DFT results

Ag2SiO3 (#19) by DFT (r2SCAN) → electron effective mass for density of states calculations 0.51 m_0, hole DOS mass 3.73 m_0, smallest splitting between the lowest and next conduction bands near the conduction band minimum 1.45 eV, m*e along the lightest axis 0.43 m_0, electron effective mass in the heaviest direction 0.62 m_0, energy of the lowest opposite-spin conduction state above the conduction band minimum 0.00 eV
Cu2CaO3 (#59) by DFT (r2SCAN) → maximum local magnetic moment 0.51 μ_B, saturation magnetic polarisation Js 0.00 T; vs experimental value: ordered moment 0.2 μB (for Cu)
Nb2PbO6 (#12) by DFT (r2SCAN) → incompressibility 97 GPa
Bi2SnHg (#59) by DFT (PBEsol) → magnetization M 0.00 μ_B/atom
Bi3Sb (#160) by r2SCAN+D4 → incompressibility 33 GPa
Al3Co (#12) by DFT (r2SCAN) → magnetization M 0.00 μ_B/atom
Sc5Pd2Ga5 (Immm), (013) surface by DFT (PBEsol) → WF 4.07 eV
AuPd2La (#51), (112) facet by DFT (r2SCAN) → WF 3.62 eV
HgGeS (#59), (001) facet by r2SCAN+rVV10 → γ_surf 0.26 J m⁻²
Al2CoFe4 (#160), elements: metals by DFT (r2SCAN) → minimum anti-site pair energy -0.23 eV
GaAgS2 (#156) by HSE06 with spin-orbit coupling → computed band gap 1.78 eV; vs experimental value: GaAgS2 (I-42d): band gap 2.62 eV (298 K)
BiInSr (#62), (001) facet by r2SCAN+rVV10 → WF 3.82 eV
AgNd3SiS7 (#173) by hybrid DFT (HSE06) (remark: 4f levels left out) → computed smallest valence-to-conduction band separation at the same k-point 2.78 eV, computed band gap with SOC 2.58 eV
Fe6CoAl (P4/mmm) by DFT (r2SCAN) → elongation of the equilibrium crystal shape 1, equilibrium crystal shape (ECS) flatness 1.055, area-averaged γ of the equilibrium crystal shape (ECS) 2.47 J m⁻², E_form (5 nm NP) 0.088 eV atom⁻¹, equilibrium crystal shape (ECS) sphericity Ψ 0.97
CaNaBr3 (#148) by r2SCAN+rVV10 → computed band gap 5.32 eV
Zn6V (#225), (331) facet by r2SCAN+rVV10 → WF 3.85 eV
TiMgBi2O6 (#7) by r2SCAN+rVV10 → enthalpy of formation -2.31 eV atom⁻¹
Ba3Rb2I8 (#12) by r2SCAN+rVV10 → modulus of rigidity 2 GPa, tensile modulus 6 GPa
ZnAuMg2 (#11) by DFT (r2SCAN) → magnetization M 0.00 μ_B/atom
PaSbO5 (Cmce), (021) surface by DFT (r2SCAN) (remark: may be polar) → γ_surf 1.28 J m⁻²
spinel Ni2GeO4, (100) facet by r2SCAN+U → H adsorption energy at an anion site -0.02 eV
NbTl3Te4 (#217), (110) facet by r2SCAN+rVV10 → γ_surf 0.25 J m⁻²
orthorhombic LaInO3 (Pnma) by DFT (PBEsol) → enthalpy of formation -2.57 eV atom⁻¹
Na2CdSnS4 (I-42m) by r2SCAN+rVV10 → enthalpy of formation -0.91 eV atom⁻¹